First-principles data

PBEsol+D3(BJ) gives InGaAlN$_{3}$ (100) (P2$_{1}$, no. 4) (thickness t = 9.8 Å) an E$_{vac}$ − E$_{VBM}$ of 5.44 eV.
PBE predicts that In$_{5}$Ga$_{3}$Al$_{2}$Sb$_{10}$ (Pm, no. 6) has a ΔH$_{mix}$ relative to Ga$_{4}$AlSb$_{5}$ (Cm) and In$_{4}$AlSb$_{5}$ (Cm) of 7.577 meV per atom.
HSE06@PBE gives the (100) surface of GaAl2As3 (Imm2) (6.1 Å film) a conduction band minimum below the vacuum level of 4.70 eV.
PBE+D3(BJ) gives a 2D form of TaHfS2Te2 (P2/m) (1 layer) a cleavage energy E$_{cl}$ of 0.54 J/m^2.
PBEsol gives AgCuIn$_{4}$ (I422, no. 97) a density of electronic states g(E) within roughly 0.4 eV on either side of the Fermi level of 0.394 states/eV per atom.
r2SCAN gives YScTaNbO$_{8}$ (P2, no. 3) (remark: doubtful: it includes the strain energy of another functional's geometry) a ΔH$_{mix}$ relative to YScTa$_{2}$O$_{8}$ (P2) and YScNb$_{2}$O$_{8}$ (P2) of 0.341 meV per atom.
PBE predicts that YAlN$_{2}$ (P4/mmm, no. 123) has a cell length a of 3.267 angstrom, a unit-cell parameter c of 4.589 angstrom, a density of 4.878 g/cm3, an average nearest-neighbour interatomic distance of 2.295 angstrom and a mean interatomic distance between aluminum and its 6 nearest neighbouring atoms of 2.305 angstrom.
LDA predicts that the (110) surface of Pb2SSe (P4/mmm) (9.0 Å film) has a theoretical VBM–CBM gap of 0.59 eV. Measurements on bulk PbS0.5Se0.5 (alloy, Fm-3m) find a band gap of 0.33 eV (300 K).